{"compound": "Ba2AuGa3Al4", "space_group": "P-4m2", "system": "197Au Mössbauer spectrum", "method": "r²SCAN", "ΔE_Q(Au) [mm/s]": -1.45, "EFG tensor eigenvalue V_zz for Au [×10²¹ V/m²]": -13.7, "electric field gradient asymmetry η at the gold nucleus": 0.00}
{"compound": "TbPO4", "space_group": "I41/amd", "system": "Mn on Tb's site, in the growth that favours it most", "method": "r2SCAN with HSE06 band edges", "formation energy E_f of the defect with charge +1 for a Fermi level at the top of the valence band [eV]": 1.07}
{"compound": "Na₂Sc₂UTe₆", "space_group": "C2/m", "method": "r2SCAN+rVV10", "mean Bader basin volume V_Bader of Na [Å^3]": 10.0, "mean Bader basin volume V_Bader of Sc [Å^3]": 11.9, "mean Bader basin volume V_Bader of U [Å^3]": 22.4, "mean Bader basin volume V_Bader of Te [Å^3]": 46.8}
{"compound": "dehydroxylated pyrophyllite (Al₂Si₄O₁₁)", "system": "for T = 300 K", "method": "r2SCAN+rVV10", "four-phonon percentage of the total scattering rate of heat-carrying phonons": 13, "off-diagonal contribution to lattice thermal conductivity in percent": 6}
{"compound": "BeGeN₂", "space_group": "I4̄2d", "method": "r²SCAN", "remark": "signs depend on the cell's orientation", "ionic contribution to the Pockels coefficient r63 [pm/V]": 0.54, "ionic contribution to the Pockels coefficient r41 [pm/V]": 0.62}
{"compound": "Sm3Ru2Ge2", "space_group": "Pbcm", "method": "r²SCAN", "formation energy per atom [eV atom⁻¹]": -0.72}
{"compound": "CaIrO3-type Fe₂O₃", "method": "r²SCAN", "Curie point T_c [K]": 498, "magnetic transition temperature from mean-field theory (MFT) [K]": 675, "experiment": "Fe2O3 (phase not stated): Curie temperature 948 K (ferrimagnetic form)"}
{"compound": "In₃PO₄", "space_group": "P6₃", "method": "r²SCAN", "square root of the per-axis mean-square displacement (MSD) of In at 298 K [Å]": 0.144, "square root of the per-axis mean-square displacement (MSD) of P at 298 K [Å]": 0.104, "square root of the per-axis mean-square displacement (MSD) of O at 298 K [Å]": 0.134}
{"compound": "YCu₃Pt₄O₁₂", "space_group": "Im3̄", "method": "r²SCAN", "stiffness constant D in the magnon dispersion E = Dq² [meV Å²]": 620, "micromagnetic exchange constant [pJ/m]": 2.5}
{"compound": "La₃AuSnSe₇", "space_group": "P6₃", "system": "197Au Mössbauer parameters", "method": "r2SCAN+rVV10", "ΔE_Q(Au) [mm/s]": 3.83, "EFG tensor eigenvalue V_zz for Au [×10²¹ V/m²]": 36.1, "electric field gradient asymmetry η at the gold nucleus": 0.00}
{"compound": "Eu3Y(PO4)4", "space_group": "Cm", "method": "r²SCAN", "avg. Bader charge (Eu) [e]": 2.22, "avg. Bader charge (Y) [e]": 2.35, "avg. Bader charge (P) [e]": 3.88, "avg. Bader charge (O) [e]": -1.53}
{"compound": "MgFe4P12O36", "space_group": "P1", "method": "r2SCAN+U", "elastic tensor component C66 [GPa]": 44.6, "elastic tensor component C16 [GPa]": 0.8}
{"compound": "M-type YTaO₄", "method": "r²SCAN", "hole-polaron mass m_pol [m0]": 7.4}
{"compound": "trigonal Te", "space_group": "P3121", "method": "rev-vdW-DF2", "calculated bandgap energy [eV]": 0.10, "experiment": "band gap 0.33 eV"}
{"compound": "MgHgO₂", "space_group": "C2/c", "method": "r²SCAN", "size of the Hg NMR quadrupolar coupling C_Q [MHz]": 643, "highest Hg NQR frequency [MHz]": 322}
{"compound": "NiRuIr₂", "space_group": "P4/mmm", "system": "193Ir Mössbauer parameters", "method": "r²SCAN", "ΔE_Q(Ir) [mm/s]": 1.04, "EFG tensor eigenvalue V_zz for Ir [×10²¹ V/m²]": 6.71, "electric field gradient asymmetry η at the iridium nucleus": 0.00}